First-principles data

We ran DFT (r2SCAN) on the (11$\bar{2}$0) facet of Nb$_4$C$_2$PS in P$\bar{6}$m2 (8.3 Å film) (remark: doubtful: it includes the strain energy of another functional's geometry) and found that its surface energy is 2.3 J/m².

We ran HSE06@PBE on the (110) facet of CsBrF in I4/mmm (6.1 Å film) and found that its ionization potential is 6.5 eV.

When GeSi$_2$ in C2/m is calculated with DFT-PBE, the lattice constant a is 13.02 Å, the lattice constant b is 3.932 Å and the lattice constant c is 5.548 Å.

We ran DFT-PBEsol on the (001) facet of B1 CdSe (11.5 Å film) (remark: doubtful: it includes the strain energy of another functional's geometry) and found that its surface energy is 0.3 J/m².

We ran DFT (LDA) on rutile-type PdF$_2$ in P4$_2$/mnm (remark: doubtful: it includes the strain energy of another functional's geometry) and found that its energy of formation is -1.2 eV per atom. In the lab, it shows a formation enthalpy of -495 kJ/mol (at 298 K, by solution calorimetry).

We ran HSE06@PBE on the (001) surface of KI in Fm-3m (10.5 Å film) and found that its electron affinity is 1.4 eV. When KI (Fm-3m) is measured, the electron affinity is 1.2 eV.

We ran WC on CoCuAl in I4mm and found that its density of states within about 0.2 eV of the Fermi level is 0.519 states/eV per atom and its mean Fermi velocity is 3.617 10⁵ m/s.

We ran r2SCAN+rVV10 on an ultrathin sheet of SnHfO$_3$ in R$\bar{3}$ (1 layer) and found that its electron affinity is 1.9 eV.

When the (100) surface of PdNiSi2 in Pmn21 (11.9 Å film) is calculated with DFT-PBE, the surface energy is 1.5 J/m².

We ran DFT (LDA) on GaAl$_2$AsSb$_2$ in P3m1 (remark: doubtful: it includes the strain energy of another functional's geometry) and found that its energy of formation is -0.2 eV per atom.

When the (100) surface of PdZnAl4 in I422 (12.4 Å film) is calculated with DFT (r2SCAN), the work function is 4.4 eV.

When an ultrathin sheet of GeSb$_2$Se$_2$Te$_2$ in R3m (1 layer) is calculated with rev-vdW-DF2 (remark: doubtful: it includes the strain energy of another functional's geometry), the energy of formation is -0.1 eV per atom.

When the (010) surface of Li3Zn2SbO6 in C2/m (13.4 Å film) is calculated with DFT-PBEsol, the ionization potential is 5.6 eV.

We ran DFT (LDA) on the (110) facet of AlAs (6.1 Å film) and found that its electron affinity is 5.3 eV. In the lab, AlAs (zincblende, F-43m) shows an electron affinity of 3.5 eV (298 K).

When the (11$\bar{2}$0) facet of InBNP in P3m1 (6.8 Å film) is calculated with DFT-PBE, the electron affinity is 4.3 eV.

When a neutral Ag vacancy defect in LaAgO$_2$ in P6$_3$/mmc (32-atom cell, from the pure elements) is calculated with DFT-PBEsol (remark: doubtful: it includes the strain energy of another functional's geometry), the defect formation energy is 1.8 eV.

When Ga4AsSb3 in Amm2 is calculated with hybrid DFT (HSE06), the calculated gap between filled and empty levels is 0.061 eV.

We ran PBE+D3(BJ) on ordered InSe$_{0.5}$S$_{0.5}$ in Cm and found that its calculated smallest direct gap is 0.535 eV.

When the (11$\bar{2}$0) facet of Si$_3$Ge$_2$Sn in P3m1 (4.0 Å film, hydrogen-capped) is calculated with DFT (LDA), the ionization potential is 4.9 eV.

We ran DFT-PBE on Bi substituting for Nb in a sheet of NbSSe (14.3% Bi) (remark: doubtful) and found that its work function is 6.0 eV.

When Pt4GeSi3 in Pm is calculated with WC (remark: doubtful: the average over energy may be far from the value at the Fermi level itself, and can even change the other way), the density of states within about 0.4 eV of the Fermi level is 0.263 states/eV per atom.

When an ultrathin sheet of beta-GaSe (3 layers) is calculated with PBE+D3(BJ), the ionization potential is 5.3 eV. In the lab, GaSe (phase not stated) shows an ionisation energy of 5.4 eV.

When Mo$_6$AlPt in Pm$\bar{3}$ is calculated with DFT-PBEsol, the density is 10.97 g/cm³, the mean distance to the nearest neighbour is 2.514 Å, the lattice constant a is 4.943 Å, the mean distance from Al to its 12 nearest neighbours is 2.754 Å and the mean distance from Pt to its 12 nearest neighbours is 2.772 Å.

We ran DFT-PBEsol on a (001)-oriented slab of ordered Hf$_{0.5}$Ti$_{0.5}$O$_2$ (about 7 Å thick (on the ordered crystal's own axes)) and found that its lattice constant a is 3.885 Å, its lattice constant b is 10.77 Å, its mean distance to the nearest neighbour is 1.919 Å and its height between the outermost atoms is 5.853 Å.